First-principles data

## Ba2BiVO6 (No. 123)
GGA-PBE results
density ρ: 6.869 g cm⁻³
mean nearest-neighbour distance: 2.179 angstrom
unit-cell edge length a: 4.272 angstrom
unit-cell edge length c: 8.354 angstrom
Bi-site bond length averaged over the 6 nearest neighbours: 2.215 angstrom

## CeTe3 (cerium tritelluride), isolated sheet, +1% equibiaxial in-plane strain
GGA-PBE results
largest on-site spin moment: 0.625 μB

## MgAg4Cd2Sn (No. 166), [0001] axis strained uniaxially by -0.5%
MACE-MPA-0 (machine-learned potential) results
strain-induced change in total energy: 0.102 meV/atom
stress along the uniaxial loading direction (positive for tension): -0.332 GPa

## rhombohedral Ba2BiTaO6, (0001) biaxial strain, ε = +0.8%
SevenNet-0+D3(BJ) (machine-learned potential) results
strain-induced change in total energy: 1.329 meV/atom
avg. in-plane stress (+ = tension): 1.673 GPa

## TiVO4, isolated sheet, +1.5% in-plane uniaxial strain perpendicular to the shortest lattice vector, other dimensions fixed
WC results
magnetization M: 0.17 μB/atom

## Ta2WC3 (No. 139)
GGA-PBE results
heat of formation: -0.36 eV/atom

## BaTiO3 (Amm2), at 5 GPa
MACE-MPA-0 (machine-learned potential) results
atomic volume: 12.9 Å³ per atom
observed: BaTiO3 (Amm2) at ambient pressure: volume = 12.85 Å³/atom (diffraction)

## perovskite europium titanate (No. 221)
PW91 results
remark: doubtful
electronic DOS in a window of about ±0.2 eV centered on the Fermi energy: 0.654 states/eV per atom
spin polarisation near the Fermi level: 71.60 %